[GW (G0W0@PBEsol)] CsAgS3 in No. 15: theoretical Eg^dir = 2.980 eV
[evGW0@r²SCAN] orpiment (As2S3) in No. 14, -1.2% [001] uniaxial strain: theoretical Eg^dir = 3.202 eV [observed: unstrained As2S3 (phase not stated): smallest direct gap = 2.9 eV (single crystal, 10 K, strong direct-transition edge, optical absorption)]
[MN12-SX] Cs2AgCuBr6 in No. 139, +1% (001) biaxial strain: theoretical Eg^dir = 0.583 eV
[HSE06] Cd3Mg5S4Se4 in No. 156: theoretical Eg^dir = 2.357 eV
[r²SCAN+D3(BJ)] ZrPt2Se6 in No. 12, +1.2% (001) biaxial strain: theoretical Eg^dir = 0.834 eV
[GW (G0W0@r²SCAN)] Mg3Nb6O11 in No. 164, -0.75% (10-10) biaxial strain: theoretical Eg^dir = 1.674 eV
[B3PW91] AuCuBr6 in No. 148 (remark: doubtful): theoretical Eg^dir = 0.808 eV
[TASK] ZrS2I2 in No. 2, +1.5% (001) biaxial strain: theoretical Eg^dir = 1.983 eV
[GLLB-SC] GeSi13 in Cm: theoretical Eg^dir = 1.211 eV
[r²SCAN+D3(BJ)-ATM] C4H6Cl10Ge4 in No. 2: theoretical Eg^dir = 4.443 eV
[PBEsol] Hf3ZrS8 in No. 166, with the lattice vectors of Hf3VS8: theoretical Eg^dir = 0.300 eV
[r2SCAN] MgScAlTe4 in I-4, -1% uniaxial strain along [110]: theoretical Eg^dir = 1.930 eV
[B3PW91] MgNbVO6 in Cm: theoretical Eg^dir = 4.469 eV
[WC] B4SbAs3 in No. 215: theoretical Eg^dir = 1.081 eV
[revM06] kesterite Cu2ZnSnS4, -2.4% [110] uniaxial strain: theoretical Eg^dir = 3.171 eV
[HSE06@PBE] W4Se5Te3 in P3m1, -1% biaxial strain in the (0001) plane: theoretical Eg^dir = 1.027 eV
[HSE06@PBE] HfZrO4 in No. 115, -1.2% (001) biaxial strain: theoretical Eg^dir = 6.493 eV
[DD-PBE0] Bi2OS2 in No. 129, -0.75% (001) biaxial strain: theoretical Eg^dir = 1.193 eV [observed: Bi2OS2 (P4/nmm): optical gap = 0.99 eV (from a Tauc plot that assumes a direct transition, at an unstated temperature, by diffuse reflectance, on a powder)]
[HSE06] CsKI2O6 in Pm, -0.75% biaxial strain in the (001) plane: theoretical Eg^dir = 4.123 eV, energy difference ΔE with respect to the unstrained lattice = 0.484 meV/atom, average in-plane stress (tensile positive) = -0.393 GPa
[HSE06] HgB2GeO6 in No. 148: theoretical Eg^dir = 4.099 eV
[HSE06+D3(BJ)] C22H12S2 in P21, +4.5% shear strain between [010] and [100] (remark: doubtful: the cells may differ in a second way, such as a distortion that only some of them made, so their differences needn't come from the stated change): theoretical Eg^dir = 2.013 eV, hole effective mass (harmonic mean over directions) = 1.510 m₀
[rSCAN] Rb2SCl4 in No. 139: theoretical Eg^dir = 2.564 eV
[HSE06+D3(BJ)] C14H14N4O6 in P-1: theoretical Eg^dir = 3.534 eV
[r²SCAN0] C7H5P in No. 7, under uniaxial strain of +1% in the [010] direction, other dimensions fixed (remark: doubtful: the cell may not be fully relaxed): theoretical Eg^dir = 5.061 eV